MgCdZnAs2 [P3m1] was studied in r2SCAN, where its E_f equals -0.36 eV/atom.
Within PBEsol, KSbS2 [C2/c] is found to have an E_f of -0.75 eV/atom.
Ga2V4O9 [P-3c1] was studied in HSE06, where its E_f equals -2.47 eV/atom.
Within HSE06, Mg2Sc2Ti2O9 [P-3c1] is found to have an E_f of -3.24 eV/atom.
Within r2SCAN, Ir3Si2 [P-3m1] is found to have an E_f of -0.68 eV/atom.
Measurements on La2Zr2O7 (Fd-3m) find a formation enthalpy of -4102 kJ/mol (powder, 298 K, high-temperature oxide melt drop solution calorimetry). Within HSE06, pyrochlore La2Zr2O7 is found to have an E_f of -3.65 eV/atom.
Within r2SCAN, Ba2Sr2Ca2H7Cl4F [Pccm] is found to have an E_f of -1.71 eV/atom.
SrCa2(OH)F5 [P3m1] was studied in r2SCAN, where its E_f equals -3.63 eV/atom.
Hg2CdZnS4 [P2] was studied in r2SCAN, where its E_f equals -0.54 eV/atom.
When MoS2 (molybdenite, C7, P63/mmc) is measured, the formation enthalpy is -276.1 kJ/mol, or -0.9539 eV/atom (298.15 K). Within r2SCAN+D4, MoS2 [C2/m] is found to have an E_f of -0.82 eV/atom.
Within r2SCAN, NdIr4B4 [P42/n] is found to have an E_f of -0.63 eV/atom.
Within r2SCAN+rVV10, NaZn3AlSe5 [P212121] is found to have an E_f of -0.94 eV/atom.
In the lab, HfO2 (monoclinic, P21/c) shows a formation enthalpy of -3.845 eV/atom (298 K). Within HSE06, c-HfO2 is found to have an E_f of -3.56 eV/atom.
J-phase Y4Si2O7N2 was studied in r2SCAN, where its E_f equals -3.20 eV/atom.
Y2ScAlO6 [Cmc21] was studied in r2SCAN+rVV10, where its E_f equals -3.75 eV/atom.
Within r2SCAN, Zn3Ti2O7 [Cmc21] is found to have an E_f of -2.43 eV/atom.